Simulation summary

Calculations on MgCdHgZnS4 (space group Pm) with WC (remark: doubtful: it includes the strain energy of another functional's geometry) yield a formation energy of -0.76 eV per atom.
With DFT (LDA), we obtain for InGa2AlO6 (space group R-3) a calculated Eg (direct) of 3.023 eV.
With DFT-r2SCAN, we obtain for Hf5Pt3 (space group P-4m2) (+3% uniaxial strain along [001], other dimensions held) a mean NN distance of 2.726 Å, a shortest Hf nearest-neighbour distance of 2.641 Å and a first-shell Hf bond distance (max.) of 3.434 Å.
Calculations on CaInSiH (space group P3m1) with DFT (LDA) yield a compression modulus of 55 GPa.
With PET-OMat-S (machine-learned potential), we obtain for Sr2Sn (space group Fm-3m) a frequency of the lowest Γ-point optical mode (negative values denote imaginary frequencies) of 105.2 1/cm, an orientation-averaged phonon thermal conductivity at 300 K of 3.359 W/(m K) and a κl,avg (300 K, no isotope scattering) of 3.430 W/(m K).
With DFT-r2SCAN, we obtain for TiZnAl2 (space group I4/mmm) a basal-plane ρλ of 9.534 10⁻¹⁶ Ω m² and a (ρλ)_c of 9.335 10⁻¹⁶ Ω m².
With SevenNet-l3i5 (machine-learned potential), we obtain for LaPdAuZn (space group R3m) a modulus of rigidity (Hill average) of 20.11 GPa, an E_Hill of 55.79 GPa, a second-order elastic constant C11 of 118.2 GPa, a second-order elastic constant C12 of 82.57 GPa, a second-order elastic constant C13 of 64.02 GPa and a second-order elastic constant C33 of 95.67 GPa.
Calculations on NiCuAg3 (space group Cm) (16 GPa) with DFT-r2SCAN yield a first-shell Ni bond distance (max.) of 2.715 Å and a ΔV/V0 of -9.144 %.
Calculations on YLu3Zr2P6 (space group Amm2) (+1.5% isotropic strain within the (010) plane) with DFT-HSE06 yield a calculated electronic band gap of 0.00 eV.
Calculations on Cu2IrAg (space group Pmmm) (at the lattice parameters of Ru2IrAg) with DFT-HSE06 yield a density of states within about 0.2 eV of the Fermi energy of 0.541 states/eV per atom and a Fermi velocity averaged over the Fermi surface of 5.349 10⁵ m/s.
Calculations on Ni5Ag3 (space group Cmmm) (at the lattice parameters of Pd5Ag3) with DFT-r2SCAN yield a mean NN distance of 2.732 Å and a mean distance d_avg of the 12 nearest atoms from the Ni site of 2.804 Å.
Calculations on K2Tl3InBr6 (space group C2) with DFT-HSE06 yield a calculated Eg (direct) of 3.372 eV.
With BEEF-vdW, we obtain for Ti2S2SeTe (space group P3m1) a calculated electronic band gap of 0.00 eV.
Calculations on SnPtO4 (space group I41md) with DFT-PBEsol yield a calculated electronic band gap of 0.74 eV.
Calculations on Y3InS6 (space group R3) with SCAN+rVV10 yield a formation energy of -2.01 eV per atom.
With r2SCAN+SOC, we obtain for SrAgIn2Ge (space group I4mm) a volume per atom of 24.8 Å³/atom.
With rVV10, we obtain for TiVS2Se2 (space group P-3m1) a volume per atom of 20.1 Å³/atom.
With HSE12s, we obtain for RbScTe2 (space group P-3m1) a calculated electronic band gap of 1.75 eV.
Calculations on Zr3Pd4Sb4 (space group I-42m) with DD-r2SCANH yield a calculated Eg (direct) of 1.367 eV.
With DFT-r2SCAN, we obtain for PbGe3Si2N8 (space group R3m) (remark: doubtful) a reciprocal of the direction-averaged inverse hole effective mass of 1.867 m₀.
With r2SCAN+D3(BJ)-ATM, we obtain for InAlWO6 (space group P-31c) (+2% isotropic strain within the (0001) plane) a calculated Eg (direct) of 3.154 eV.
With mBEEF, we obtain for YAu3P (space group P4mm) (remark: doubtful: it relaxed to a cell whose proportions differ from the given one's by over 8%) a formation energy of -0.62 eV per atom.
Calculations on Au2AgNiIn2 (space group C2) (+3% biaxial strain in the (010) plane, other dimensions held) with PET-OMat-S (machine-learned potential) yield a frequency of the lowest Γ-point optical mode (negative values denote imaginary frequencies) of 30.10 1/cm.
With SCAN0, we obtain for MgIn2SnO6 (space group R3) a calculated electronic band gap of 4.53 eV.
Calculations on In5GaAs2Bi4 (space group C2) with PET-OMAD-S (machine-learned potential) yield a modulus of rigidity (Hill average) of 16.12 GPa, an E_Hill of 42.67 GPa, a Poisson's ratio νH in the Hill approximation of 0.323, a longitudinal acoustic velocity (polycrystalline average) of 3.019 km/s, a speed of sound (shear waves, polycrystal) of 1.542 km/s and a ΘD (elastic) of 159.9 K.
With MACE-MPA-0 (machine-learned potential), we obtain for ilmenite CdSnO3 (+1.5% [11-20] uniaxial strain) a ΔE vs. the undeformed cell of 1.491 meV/atom and a uniaxial tensile stress (negative in compression) of 2.389 GPa.
With DFT-r2SCAN, we obtain for NaLa2TaO6 (space group P21/c) (+2% uniaxial strain along [100]) a cell parameter a of 5.806 Å, a unit cell dimension b of 5.931 Å, a cell parameter along the c axis of 9.910 Å, a volumetric mass density of 6.864 g/cm3, a mean NN distance of 2.106 Å and a shortest La nearest-neighbour distance of 2.386 Å.
As measured, MgO (Fm-3m) has a volume of 9.44 Å³/atom (diffraction). Calculations on MgO (space group Pm-3m) with DFT-r2SCAN yield a volume per atom of 9.0 Å³/atom.
With DFT-r2SCAN, we obtain for Hf2V3Cr (space group R-3m) a density of states within about 0.2 eV of the Fermi energy of 1.321 states/eV per atom.
Calculations on CuBiTe (space group Pmn21) with DFT-PBEsol (remark: doubtful) yield a density of states within about 0.2 eV of the Fermi energy of 0.327 states/eV per atom.
With DFT-HSE06, we obtain for FePdRhGe (space group F-43m) a density of states within about 0.2 eV of the Fermi energy of 0.592 states/eV per atom, a spin polarization near EF of -33.41 % and a maximum local spin moment of 3.556 μ_B.
With DFT-PBEsol, we obtain for LiYF4 (space group P4/mmm) a reciprocal of the direction-averaged inverse hole effective mass of 2.367 m₀.